First-principles data

| formula | space group | system | theory | remark | result | experiment |
|---|---|---|---|---|---|---|
| Au2PbP2 | Cmcm, no. 63 | +1.5% biaxial strain in the (001) plane | PBEsol | - | electronic density of states near the Fermi level (within about 0.2 eV) 0.322 states/eV per atom; strain energy 4.930 meV atom⁻¹; mean in-plane normal stress in the tension-positive convention 2.560 GPa | - |
| CdZn2S2Se | P3m1 | -2.4% biaxial strain in the (0001) plane | PBE | - | calculated E_g 0.63 eV | - |
| LiNi6P4 | P-6m2, no. 187 | - | r²SCAN | - | electronic density of states near the Fermi level (within about 0.4 eV) 0.478 states/eV per atom | - |
| Ru4Pt2NiAl7 | P4mm, no. 99 | +2.4% uniaxial strain along [110] | PBEsol | - | electronic density of states near the Fermi level (within about 0.4 eV) 0.452 states/eV per atom; strain energy 6.730 meV atom⁻¹; uniaxial stress (tension positive) 6.759 GPa | - |
| Na6Ti2VF18 | P-3m1, no. 164 | - | PBE+U | - | ΔH_f -3.35 eV/atom | - |
| CdZnSn2Sb4 | Ama2, no. 40 | - | MACE-MPA-0 (machine-learned potential) | - | S-wave velocity of the polycrystalline material 1.366 km/s; θ_D^el 141.5 K | - |
| Fe7PtPd6 | P4/mmm, no. 123 | - | PBE | - | total magnetic moment per atom 1.63 μB/atom | - |
| ScTaO4 | Cmmm, no. 65 | -3% biaxial strain in the (100) plane, other dimensions held | PBEsol | - | lowest Γ-point phonon frequency excluding acoustic modes (imaginary reported as negative) 58.17 cm^-1; ε_∞ (isotropic average) 5.386 | - |
| Al4PAs3 | Pmm2, no. 25 | +2% biaxial strain in the (001) plane | PBEsol | - | longest center-to-vertex distance in the As coordination polyhedron 2.483 Å; strain perpendicular to the (001) plane -2.102 % | - |
| TiSn3S8 | R-3m, no. 166 | +1% uniaxial strain along [11-20] | LDA | - | V/N 21.5 A^3/atom | - |
| tetragonal InTe | I4/mcm | +4.5% shear strain between [100] and [001] | PBE | - | strain energy 2.529 meV atom⁻¹; shearing stress 0.532 GPa | - |
| LaGa2 | P6/mmm, no. 191 | - | PBE | - | V/N 24.1 A^3/atom | volume = 23.72 Å³/atom (293 K, diffraction) |
| Sn7Si | P3m1, no. 156 | +0.75% biaxial strain in the (0001) plane | r²SCAN | - | V/N 33.7 A^3/atom | - |
| In5P3As2 | Imm2 | - | PBEsol | - | V/N 26.5 A^3/atom | - |
| Ca2TiMnO6 | P4/mmm | - | PBE | not the ground state | maximum local spin moment 2.617 μ_B | - |
| HfWCSi | R3m, no. 160 | - | r²SCAN | doubtful: it includes the strain energy of another functional's geometry | ΔH_f -0.31 eV/atom | - |
| Al4P2AsSb | Cm, no. 8 | +3% uniaxial strain along [010] | LDA | - | direction-averaged hole mass m_h (harmonic mean) 0.231 m_0 | - |
| Co5NiGe3Si3 | Imm2, no. 44 | - | WC | doubtful: it includes the strain energy of another functional's geometry | ΔH_f -0.23 eV/atom | - |
| nevskite (BiSe) | P-3m1, no. 164 | -2.4% biaxial strain in the (0001) plane, other dimensions held | LDA | - | strain energy 13.69 meV atom⁻¹; mean in-plane normal stress in the tension-positive convention -3.349 GPa | - |
| Sn2STe | R-3m, no. 166 | - | PBE | - | calculated E_g 0.00 eV | - |
| PdTeSe | P3m1, no. 156 | +3% biaxial strain in the (0001) plane | PBE+D3(BJ) | - | electronic density of states near the Fermi level (within about 0.2 eV) 0.453 states/eV per atom; strain energy 13.82 meV atom⁻¹; mean in-plane normal stress in the tension-positive convention 3.411 GPa | - |
| VFeNiGe | F-43m | - | SevenNet-l3i5 (machine-learned potential) | - | ΔH_f -0.19 eV/atom | - |
| TaNb5C2N4 | C2/m, no. 12 | -1.6% biaxial strain in the (010) plane | r²SCAN | - | longest center-to-vertex distance in the C coordination polyhedron 2.182 Å; strain perpendicular to the (010) plane 1.215 % | - |
| HgGeI4 | - | two-dimensional structure | PBEsol | - | E_vac − E_CBM 4.79 eV | - |
| GeSi2 | P-3m1, no. 164 | -2.4% uniaxial strain along [1-100] | PBE | doubtful: the gap is so narrow that the bands may be inverted | direction-averaged hole mass m_h (harmonic mean) 0.175 m_0 | - |
| Ba2LaTaO6 | Pmm2 | at 4 GPa | PBEsol | - | longest center-to-vertex distance in the La coordination polyhedron 2.391 Å; volumetric strain -6.271 % | - |
| Mo2S3Te | Ima2, no. 46 | on the lattice of Sn2S3Te | PBEsol | - | electronic density of states near the Fermi level (within about 0.4 eV) 0.760 states/eV per atom; spin polarization ratio near the Fermi energy -0.06 %; maximum local spin moment 0.373 μ_B | - |
| Y2Sc2AlN5 | C2/m, no. 12 | - | r²SCAN | - | avg. NN distance at the Al site (6 neighbors) 2.218 Å | - |
| VNbO4 | Cmmm | - | PBE | - | electronic density of states near the Fermi level (within about 0.2 eV) 0.547 states/eV per atom; spin polarization ratio near the Fermi energy 84.32 %; maximum local spin moment 1.595 μ_B | - |
| KLiBi2O6 | R32, no. 155 | -3% uniaxial strain along [1-100] | CHGNet 0.3.0+D3(BJ) (machine-learned potential) | - | V/N 13.6 A^3/atom | - |
| ZrSe2 | P42/nmc, no. 137 | - | PBE | - | calculated E_g 0.46 eV | ZrSe2 (phase not stated): band gap = 1.2 eV (single crystal, 298 K, indirect, E perpendicular to c, optical transmission) |
| PdAu | R-3m, no. 166 | - | AM05 | - | mean Fermi speed 5.215 10⁵ m/s | - |